Compound & Space group & System & experiment & Theory & Remark & Result \\
\hline
rhombohedral Sn$_6$Cu$_3$NiCo$_2$ & R$\bar{3}$ & - & - & r²SCAN & - & density 8.477 g/cm³; mean distance to the nearest neighbour 2.550 Å; lattice constant a 6.950 Å; lattice constant c 15.16 Å; mean distance from Ni to its 8 nearest neighbours 2.587 Å; mean distance from Co to its 8 nearest neighbours 2.567 Å \\
orthorhombic PtVSi & Pnma & - & a = 6.172, b = 3.81, c = 7.218 Å (powder XRD, on the paper's own axes) & r²SCAN & not the ground state & density 10.76 g/cm³; mean distance to the nearest neighbour 2.405 Å; lattice constant a 6.133 Å; lattice constant b 3.825 Å; lattice constant c 7.213 Å; mean distance from the V site to its 15 nearest neighbours 2.896 Å \\
Ni4LiCu & P2/m & - & - & r²SCAN & - & density 7.832 g/cm³; mean distance to the nearest neighbour 2.429 Å; mean distance from Cu to its 12 nearest neighbours 2.483 Å; mean distance from Li to its 12 nearest neighbours 2.501 Å \\
triclinic PbB$_2$ZrS$_3$O$_3$ & P1 & - & - & r²SCAN & - & density 4.451 g/cm³; mean distance to the nearest neighbour 1.707 Å; lattice constant a 5.597 Å; lattice constant b 5.629 Å; lattice constant c 7.017 Å; mean distance from O to its nearest neighbour 1.351 Å \\
tetragonal Ni$_5$CoPtMn & P4/mmm & - & - & r²SCAN & - & density 10.78 g/cm³; mean distance to the nearest neighbour 2.529 Å; lattice constant a 3.578 Å; lattice constant c 7.248 Å; mean distance from the Mn site to its 12 nearest neighbours 2.530 Å \\
tetragonal InAcSrO$_4$ & I4mm & - & - & r²SCAN & - & density 7.405 g/cm³; mean distance to the nearest neighbour 2.211 Å; lattice constant a 4.136 Å; lattice constant c 12.94 Å; mean distance from the In site to its 5 nearest neighbours 2.093 Å \\
orthorhombic AlCuO$_2$ & Pna2$_1$ & - & AlCuO2 (rhombohedral, R-3m): density 5.104 g/cm³ (X-ray) & GGA-PBEsol & - & density 4.667 g/cm³; mean distance to the nearest neighbour 1.818 Å; lattice constant a 5.212 Å; lattice constant b 6.319 Å; lattice constant c 5.295 Å; mean distance from the Al site to its 4 nearest neighbours 1.777 Å \\
tetragonal CdSb$_2$ & P4$_3$2$_1$2 & - & - & r²SCAN & - & density 5.473 g/cm³; mean distance to the nearest neighbour 2.807 Å; lattice constant a 6.216 Å; lattice constant c 22.36 Å; mean distance from the Sb site to its 2 nearest neighbours 2.815 Å \\
rhombohedral GaNiPtLa & R3m & - & - & r²SCAN & - & density 9.720 g/cm³; mean distance to the nearest neighbour 2.626 Å; lattice constant a 4.271 Å; lattice constant c 15.00 Å; mean distance from the Ga site to its 6 nearest neighbours 2.522 Å \\
orthorhombic Zr$_3$CN$_2$ & Immm & - & - & r²SCAN & - & density 7.001 g/cm³; mean distance to the nearest neighbour 2.304 Å; lattice constant a 3.274 Å; lattice constant b 4.620 Å; lattice constant c 9.838 Å; mean distance from the Zr site to its 6 nearest neighbours 2.315 Å \\
rhombohedral ordered In$_{0.75}$Ga$_{0.25}$As$_{0.25}$Sb$_{0.75}$ & R3m & - & - & r²SCAN & - & density 5.553 g/cm³; mean distance to the nearest neighbour 2.701 Å; lattice constant a 4.484 Å; lattice constant c 44.02 Å; mean distance from the As site to its 4 nearest neighbours 2.695 Å \\
Ga3AlSb4 & Pm & - & - & r²SCAN & - & density 5.178 g/cm³; mean distance to the nearest neighbour 2.655 Å; lattice constant a 7.141 Å; lattice constant b 4.332 Å; lattice constant c 7.497 Å; β of the conventional cell 90.01 ° \\
tetragonal HgAgSbO$_4$ & I$\bar{4}$ & - & - & r²SCAN & - & density 6.887 g/cm³; mean distance to the nearest neighbour 2.010 Å; lattice constant a 6.101 Å; lattice constant c 6.403 Å; mean distance from the Hg site to its 4 nearest neighbours 2.271 Å \\
hexagonal GaS & P6$_3$/mmc & - & GaS (hexagonal, P63/mmc): density 3.75 g/cm³ & r2SCAN+D3(BJ) & - & density 4.784 g/cm³; mean distance to the nearest neighbour 2.610 Å; lattice constant a 3.564 Å; lattice constant c 6.425 Å; shortest distance from Ga to another atom 2.610 Å \\
tetragonal Pt$_2$Co$_2$Y$_4$BC & I4/mmm & - & - & r²SCAN & - & density 8.195 g/cm³; mean distance to the nearest neighbour 2.320 Å; lattice constant a 7.038 Å; lattice constant c 7.253 Å; mean distance from C to its 2 nearest neighbours 1.790 Å; mean distance from B to its 2 nearest neighbours 1.836 Å \\
tetragonal In$_3$PtLa & I4mm & - & - & r²SCAN & - & density 9.068 g/cm³; mean distance to the nearest neighbour 2.822 Å; shortest distance from In to its first shell of neighbours 2.608 Å \\
orthorhombic Pt$_2$Cs$_3$FrH$_4$ & Amm2 & - & - & r²SCAN & - & density 6.307 g/cm³; mean distance to the nearest neighbour 2.263 Å; lattice constant a 6.328 Å; lattice constant b 6.331 Å; lattice constant c 13.35 Å; mean distance from Fr to its 5 nearest neighbours 3.178 Å \\
zinc-blende AlP & - & +2% uniaxial strain along [110] & unstrained AlP (cubic, F-43m): density 2.4 g/cm³ (300 K) & r²SCAN & - & density 2.326 g/cm³; mean distance to the nearest neighbour 2.370 Å; shortest distance from P to its first shell of neighbours 2.370 Å; longest distance from P to its first shell of neighbours 2.385 Å; mean transverse strain -0.503 % \\
hexagonal Al$_3$CuHf$_3$Si$_2$ & P$\bar{6}$2m & - & - & r²SCAN & - & density 8.437 g/cm³; mean distance to the nearest neighbour 2.562 Å; lattice constant a 6.687 Å; lattice constant c 3.741 Å; mean distance from the Cu site to its 9 nearest neighbours 2.547 Å \\
monoclinic GaTlMg$_2$Li$_2$O$_6$ & C2 & - & - & HSE & - & density 6.080 g/cm³; mean distance to the nearest neighbour 2.052 Å; lattice constant a 5.231 Å; lattice constant b 9.125 Å; lattice constant c 5.203 Å; β of the conventional cell 108.0 ° \\
rhombohedral Zn$_2$Be$_3$Se$_2$Te$_3$ & R3m & - & - & r²SCAN & - & density 5.097 g/cm³; mean distance to the nearest neighbour 2.395 Å; lattice constant a 4.005 Å; lattice constant c 49.15 Å; mean distance from the Be site to its 4 nearest neighbours 2.420 Å \\
rhombohedral Zr$_2$GeC & R$\bar{3}$m & - & - & r²SCAN & - & density 6.704 g/cm³; mean distance to the nearest neighbour 2.457 Å; lattice constant a 3.367 Å; lattice constant c 20.22 Å; mean distance from the Ge site to its 12 nearest neighbours 3.114 Å \\
tetragonal CuRu$_2$Sc$_3$ & P4/mmm & - & - & r²SCAN & - & density 6.709 g/cm³; mean distance to the nearest neighbour 2.746 Å; lattice constant a 3.238 Å; lattice constant c 9.459 Å; mean distance from the Sc site to its 8 nearest neighbours 2.780 Å \\
tetragonal AuPt & P4/mmm & 1 + 1 superlattice & - & r²SCAN & - & density 19.94 g/cm³; mean distance to the nearest neighbour 2.828 Å; lattice constant a 2.828 Å; lattice constant c 4.083 Å; mean distance from Au to its 12 nearest neighbours 2.848 Å; mean distance from Pt to its 12 nearest neighbours 2.848 Å \\